zirconium hafnium oxide Zr₃HfO₈ (Amm2), (001)-plane biaxial strain: -1.5% by DFT (PBE) -> calculated band gap 4.28 eV
gallium scandium oxide Ga₃ScO₆ (R3) by DFT (r2SCAN) -> lowest optical phonon at the zone centre (negative if imaginary) 165.0 cm⁻¹
potassium scandium titanium oxide KScTi₂O₆ (Amm2) by MACE-MPA-0 (machine-learned potential) (remark: without LO-TO splitting) -> highest zone-center phonon 790 cm⁻¹
CuSbPCl (P3m1), (0001)-plane biaxial strain: -1.5% by DFT-LDA -> calculated smallest direct gap 0.711 eV
InGa5As3Bi3 (P3m1), on the lattice of InGa5As3Sb3 by DFT-LDA -> mean distance to the nearest neighbour 2.508 Å, mean distance from the Bi site to its 4 nearest neighbours 2.620 Å
marcasite-type OsAs₂ by PET-MAD-S 1.6 (machine-learned potential) -> volume 17.2 Å³ per atom; vs experiment: volume = 16.66 Å³/atom (298 K, diffraction)
LiAgCl2 (R3m) by DFT (PBEsol) (remark: without LO-TO splitting) -> highest zone-center phonon 338 cm⁻¹
SnGeO4 (I41md) by DFT (PBEsol) -> electron effective mass 0.19 electron masses
scandium copper manganese sulfide ScCuMn₂S₄ (P4/mmm), 8 GPa by DFT (PBEsol) -> calculated band gap 0.00 eV
aluminum indium gallium antimonide Al₂InGa₃Sb₆ (P31m), (0001)-plane biaxial strain: +2.4% by MACE-MPA-0 (machine-learned potential) -> volume 31.8 Å³ per atom
InCuO (C2/c) by DFT (PBEsol) (remark: doubtful) -> lattice constant b 6.526 Å
tungsten ruthenium oxide WRuO₄ (P6̄m2) by PBE+D3(BJ) -> volume 11.6 Å³ per atom
Hg₂SeTe (P3m1), +3% axial strain in the [112̄0] direction by rev-vdW-DF2 -> volume 34.0 Å³ per atom
IrCo₃GeSi₃ (R3) by SevenNet-0 (machine-learned potential) -> bulk modulus 183 GPa
orthorhombic FeSe (Cmme), (001)-plane biaxial strain: -0.75% by DFT-LDA -> density of states within about 0.4 eV of the Fermi level 0.730 states/eV per atom, largest spin moment on one atom 1.553 μB
scandium nitride ScN (Fm3̄m), -1% axial strain in the [111] direction by MACE-MPA-0 (machine-learned potential) -> volume 11.4 Å³ per atom; vs experiment: unstrained ScN (Fm-3m): volume = 11.46 Å³/atom (diffraction)
Mg4SnSiO8 (F-43m), +3% biaxial strain in the (001) plane, other dimensions held by DFT (PBE) -> lowest optical phonon at the zone centre (negative if imaginary) 128.1 cm⁻¹, mean electronic relative permittivity 3.469, long-wavelength refractive index (mean over directions) 1.862, birefringence (extraordinary less ordinary index) -0.013
cobalt indium sulfide Co₃In₂S₂ (R3̄m) by BLYP -> volume 17.3 Å³ per atom; vs experiment: volume = 15.93 Å³/atom (diffraction)
cubic ScF₃ by r2SCAN+SOC -> longitudinal speed of sound in a polycrystal 7.831 km/s, transverse speed of sound in a polycrystal 4.122 km/s, elastic Debye temperature 538.9 K
rocksalt InN (Fm3̄m) by DFT-LDA (remark: doubtful: it includes the strain energy of another functional's geometry) -> energy relative to the wurtzite structure 160.6 meV/atom
TiSiO4 (F-43m) by DFT (r2SCAN) -> electron effective mass 3.84 electron masses
β-Si₃N₄, initial space group P63/m by PET-MAD-S 1.6 (machine-learned potential) -> volume 10.4 Å³ per atom; vs experiment: volume = 10.39 Å³/atom (150 K, diffraction)
cubic SbK3 (Fm-3m) by SevenNet-l3i5 (machine-learned potential) -> lowest optical phonon at the zone centre (negative if imaginary) 67.82 cm⁻¹
barium strontium zirconium sulfide BaSrZr₂S₆ (P6̄m2) by MACE-MPA-0 (machine-learned potential) -> volume 25.9 Å³ per atom
InGaAlP3 (Cm) by rev-vdW-DF2 (remark: doubtful) -> electron effective mass 0.12 electron masses
Sn₃Ge₃Si₂ (P3m1), 3 GPa by DFT (PBE) -> calculated band gap 0.00 eV
tantalum tungsten oxide TaW₃O₈ (Pmmm) by DFT (PBEsol) -> density of states within about 0.4 eV of the Fermi level 0.393 states/eV per atom
Zn₅Se₄Te (I4̄m2), under +4.5% shear between [110] and [001] by AM05 -> electron effective mass 0.09 electron masses
Mn₂SeTe (R3m), FM spin arrangement by DFT-LDA -> magnetic moment 2.40 μB per atom
SnSi₄CGe₄ (Cm), +1.6% (001) biaxial strain, out-of-plane dimension fixed by GFN1-xTB (tight binding) -> density of states within about 0.2 eV of the Fermi level 0.082 states/eV per atom
Ni (Fm3̄m) by optB88-vdW -> density of states within about 0.2 eV of the Fermi level 1.687 states/eV per atom, mean Fermi velocity 2.733 10⁵ m/s, spin polarisation near the Fermi level -79.73 %, shear modulus (Hill average) 89.19 GPa, Young's modulus (Hill average) 232.8 GPa, elastic constant C11 274.5 GPa; vs experiment: shear modulus = 77 GPa, Young's modulus = 207 GPa, C11 = 247 GPa (cubic, single crystal, 298 K)
Rb₂SiF₆ (Fm3̄m), keeping the K₂SiF₆ lattice by HSE06@PBE -> calculated smallest direct gap 10.22 eV